Computed values

According to r²SCAN, Ru3Co2Cu (P3m1) (remark: doubtful: it includes the strain energy of another functional's geometry) has an energy of formation of 0.14 eV per atom. At the optB88-vdW level, the zinc arsenide ZnAs2 (#98) shows an energy of formation of -0.05 eV per atom. When ZnAs2 (P21/c) is measured, the formation enthalpy is -7.6 kcal/mol (298 K). At the LDA level, the Fe-Ni compound Fe3Ni (#12) (remark: doubtful: it includes the strain energy of another functional's geometry) shows an energy of formation of 0.08 eV per atom. At the PET-OMat-S (machine-learned potential) level, L12 TiPd3 (Pm-3m) shows an energy of formation of -0.65 eV per atom. Experimentally, TiPd3 (P63/mmc) has a formation enthalpy of -260 kJ/mol (powder, direct synthesis calorimetry).